Q: What does PET-OMAD-S (machine-learned potential) give for InGa2AlSb4 (Pm)?
A: The average volume per atom is 30 Å3/atom.

Task: estimate the Buckingham (force field) result for TiO2(B).
Answer: average volume per atom 12 Å3/atom
Experimentally, TiO2 (P42/mnm) has a volume of 10.41 Å³/atom (diffraction).

Task: estimate the MACE-MPA-0 (machine-learned potential) result for Na2Mn2AsBi (P4mm).
Answer: compression modulus 25 GPa

Task: estimate the DFT-PBEsol result for Si3GeSn2 (Imm2) (+1.5% biaxial strain in the (001) plane).
Answer: average volume per atom 25 Å3/atom